Within optB88-vdW, alpha-Ti (P63/mmc) is found to have a longitudinal speed of sound of 6.14 km/s, a transverse speed of sound of 3.12 km/s and a Debye temperature of 404 K. In experiments on Ti (P63/mmc), the longitudinal speed of sound is 6070 m/s, or 6.07 km/s (298 K), the transverse speed of sound is 3.12 km/s (at room temperature) and the Debye temperature is 420 K (compiled low-temperature limit).
B32 LiIn was studied in DFT-PBEsol, where its longitudinal speed of sound equals 3.32 km/s, its transverse speed of sound equals 1.65 km/s and its Debye temperature equals 187 K.